Simulation summary

Calculations on KPbTa2O6 in Fm-3m with MACE-MPA-0 (machine-learned potential) yield a polycrystalline longitudinal sound velocity of 5.625 km s⁻¹, a polycrystalline transverse sound velocity of 3.040 km s⁻¹ and a Debye temperature from elastic constants of 425.1 K.

With r²SCAN+rVV10, we obtain for TiReTe4 in Pmmn a formation energy from the elements of -0.4 eV/atom.

Calculations on cubic K2IrBr6 with r2SCAN yield a formation energy from the elements of -1.2 eV/atom.

Calculations on MgZrIrAl in F-43m with rSCAN yield a mh* (harmonic average over directions) of 0.604 mₑ.

Calculations on Lu2CoCuO6 in R-3 with PET-OMat-S (machine-learned potential) yield a bulk elastic modulus of 120 GPa.

With PBEsol, we obtain for Mg3MoN3 in Cmcm ((001) plane strained biaxially by +0.8%) a calculated band gap of 0.0 eV.

Calculations on ZrCoGe in Pnma with r2SCAN yield an atomic volume of 15 Å³/atom.

Calculations on Ta4Pt5 in I4/mmm with HSE06 yield a density of states N(E) averaged over approximately EF ± 0.2 eV of 0.688 states/eV per atom.

Calculations on Au2In2C3 in R3m with revTPSS (remark: doubtful: the average over energy may be far from the value at the Fermi level itself, and can even change the other way) yield a density of states N(E) averaged over approximately EF ± 0.2 eV of 0.358 states/eV per atom.

Calculations on VTiNbS6 in Cm with TM yield a calculated band gap of 0.0 eV.

Calculations on Sr2RuAlO6 in Fm-3m ((001) plane strained biaxially by -1%) with PBEsol (remark: not the ground state) yield a net magnetic moment μ of 0.2 Bohr magnetons per atom.

In experiments on unstrained K2SnCl6 (Fm-3m), the volume is 27.45 Å³/atom (diffraction). Calculations on cubic K2SnCl6 in Fm-3m ((001) plane strained biaxially by +1%) with r2SCAN yield an atomic volume of 28 Å³/atom.

Calculations on Sn2Ge3Se2Te3 in Imm2 (under uniaxial strain of +1.5% in the [001] direction) with PET-OMat-S (machine-learned potential) yield an atomic volume of 29 Å³/atom.

Calculations on C4H12Cl2CoN20 in P4nc (P = 16 GPa) with HSE06 yield a calculated band gap of 3.3 eV.

Calculations on W2RuCu in P4/mmm with PET-OMat-S (machine-learned potential) yield a formation energy from the elements of 0.2 eV/atom.

Calculations on MgAl2Se4 in Ima2 (C2 order) with r2SCAN yield an average electron effective mass of 0.23 mₑ.